Simulation summary

Ga2Al4P3Bi3 (P-4m2), constrained to the Ga2Al4P3Sb3 lattice / HSE06 hybrid DFT / calculated lowest direct bandgap: 0.658 eV
SnGeSSe3 (Pm) / PET-OMAD-S+D3(BJ) (machine-learned potential) / formation enthalpy: -0.3 eV/atom
Nb5In (P4/mmm), ε_biax = +3.6% in the (001) plane / HSE06 hybrid DFT / N(E) within ~0.2 eV of E_F: 0.626 states/eV per atom / strain energy: 40.62 meV atom⁻¹ / half-trace of the in-plane stress tensor (compression negative): 9.127 GPa
Al3Cu2Ni (Imma) / DFT (PBEsol) / average distance from Ni to its 10 nearest neighbors: 2.471 Å
Sc2S2BrI (Pmm2) / MVS / directional harmonic mean hole mass ⟨1/m_h*⟩⁻¹: 0.505 m0
Zr2AlSb3 (P-4m2) / DFT (PBEsol) / N(E) within ~0.2 eV of E_F: 0.368 states/eV per atom / arithmetic mean of the Voigt and Reuss shear moduli: 69.60 GPa / isotropic Young's modulus in the Voigt–Reuss–Hill (VRH) scheme: 169.8 GPa / second-order elastic constant C11: 176.8 GPa / second-order elastic constant C12: 68.84 GPa / second-order elastic constant C13: 56.96 GPa
YAlGe (P21/m) / r2SCAN meta-GGA / atomic volume: 20 Å³ per atom [experimental value: YAlGe (Cmcm): volume = 20.31 Å³/atom (diffraction)]
TiCu2 (P6/mmm) / rMS-RPBEl / atomic volume: 13 Å³ per atom